Rb2CoF6 (Fm-3m): theory against experiment

Volume: measured: 16.82 Å³/atom (diffraction) | calculated: CHGNet 0.3.0 (machine-learned potential) 17.73 Å³/atom; r²SCAN+rVV10 16.26 Å³/atom; r²SCAN+U 16.59 Å³/atom; r2SCAN 16.97 Å³/atom; MACE-MPA-0 (machine-learned potential) 18.43 Å³/atom
Lattice constant a: measured: 8.46 Å (diffraction) | calculated: r2SCAN 8.485 Å